HSE06 hybrid DFT predicts that the (110) Cr3C2 surface (space group No. 63) (t_film = 5.3 Å) has a work function of 4.2 eV. HISS gives the (010) surface of Mg4La2PtPd (space group Amm2) (4.3 Å film) (remark: doubtful) a work function of 2.7 eV. DFT (PBEsol) gives the (10-10) Ti6PtTe2 surface (space group No. 189) (t_film = 12.5 Å) a work function of 3.8 eV. DFT-LDA gives a film with its surfaces parallel to the (100) planes of ZrAgAl (~11 Å thick, outermost Ag replaced by Pd) a work function of 4.2 eV. DFT (PBEsol) gives the (10-10) surface of CaMgPt2Al2 (space group P-3m1) (3.8 Å film) (remark: doubtful) a work function of 4.4 eV. HLE17 gives the (111) AuCu3-type USn3 surface (t_film = 5.2 Å) (remark: not the ground state; doubtful) a work function of 4.5 eV. HSE06 hybrid DFT predicts that the (010) CaYRhGa surface (space group No. 38) (t_film = 8.1 Å) has a work function of 3.0 eV. r2SCAN meta-GGA predicts that a film with its surfaces parallel to the (100) planes of CaAu2GaAl (~8 Å thick, outermost Al replaced by Zn) has a work function of 3.7 eV. DFT (PBEsol) predicts that the (100) VPd2 surface (space group No. 71) (t_film = 6.7 Å) has a work function of 4.5 eV. r2SCAN meta-GGA gives the (100) BaIn3Bi surface (space group No. 107) (t_film = 7.3 Å) (remark: doubtful: the cells may differ in a second way, such as a distortion that only some of them made, so their differences needn't come from the stated change) a work function of 3.6 eV. r2SCAN meta-GGA predicts that a film with its surfaces parallel to the (100) planes of PtB (~8 Å thick, outermost Pt replaced by Co) has a work function of 5.2 eV. DFT-LDA predicts that a (111) film of Ir6Al2B (about 9 Å thick (on the ordered crystal's own axes), with In for the outermost Al) has a work function of 5.4 eV. When TiTe2 (1T-CdI2 type, P-3m1) is measured, the work function is 5.5 eV ((001) face, very-low-energy electron diffraction). DFT-LDA gives a sheet of TiTe2 (space group R-3m) (2 layers) a work function of 5.2 eV. DFT-LDA predicts that the (001) VP4 surface (space group No. 12) (t_film = 9.8 Å) (remark: doubtful) has a work function of 5.3 eV. DFT (PBEsol) gives a film with its surfaces parallel to the (110) planes of Pd8In (around 12 Å thick, {100} surface in the parent cubic setting, substitutional Cu on the outermost Pd sites) a work function of 4.4 eV. r2SCAN meta-GGA gives the (101) tetragonal U3Si surface (t_film = 7.3 Å) a work function of 3.3 eV. optB88-vdW gives the (110) ScZr3Cu4 surface (space group No. 123) (t_film = 9.1 Å) a work function of 3.8 eV. MS-B86bl gives the (100) alpha-NbPt3 surface (t_film = 6.8 Å) a work function of 5.0 eV. vdW-DF-cx predicts that the (100) surface of ZrCoSi (space group Pnma) (9.6 Å film) has a work function of 4.5 eV. DFT-LDA predicts that the (001) surface of Ti2MoGe6 (space group C222) (13.4 Å film) has a work function of 4.1 eV. DFT (PBEsol) gives the (11-20) Co7Ni2 surface (space group No. 162) (t_film = 8.5 Å) a work function of 4.7 eV. r2SCAN meta-GGA predicts that the (110) RhNiZn2 surface (space group No. 225) (t_film = 6.2 Å) has a work function of 4.7 eV. HSE06 hybrid DFT gives the (100) surface of Ta3V2C5 (space group C2/m) (17.7 Å film) a work function of 4.2 eV. r2SCAN meta-GGA predicts that the (101) Nb2Si surface (space group No. 140) (t_film = 5.9 Å) has a work function of 3.8 eV. HISS gives a film with its surfaces parallel to the (001) planes of HfCoAl2 (roughly 13 angstroms thick, using the ordered phase's crystallographic axes, outermost aluminum atoms replaced by indium) a work function of 3.8 eV. BEEF-vdW gives the (10-10) surface of PtNi3 (space group R-3m) (6.0 Å film) a work function of 5.2 eV. HISS predicts that the (001) TiNb2Ge6 surface (space group No. 21) (t_film = 6.8 Å) has a work function of 4.3 eV. DFT (PBEsol) gives the (100) SrAu2Ag2 surface (space group No. 139) (t_film = 4.1 Å) a work function of 3.8 eV. rev-vdW-DF2 gives the (110) Hf3Se4 surface (space group No. 12) (t_film = 13.7 Å) a work function of 4.4 eV. r2SCAN meta-GGA gives a film with its surfaces parallel to the (001) planes of TaMo (around 11 Å thick, {110} surface in the parent cubic setting, substitutional W on the outermost Ta sites) a work function of 4.7 eV. HSE06 hybrid DFT predicts that the (110) surface of Ir5CuAl4 (space group P4/mmm) (8.4 Å film) has a work function of 5.1 eV. SG4 gives the (001) TaPt8 surface (space group No. 139) (t_film = 3.9 Å) a work function of 5.5 eV.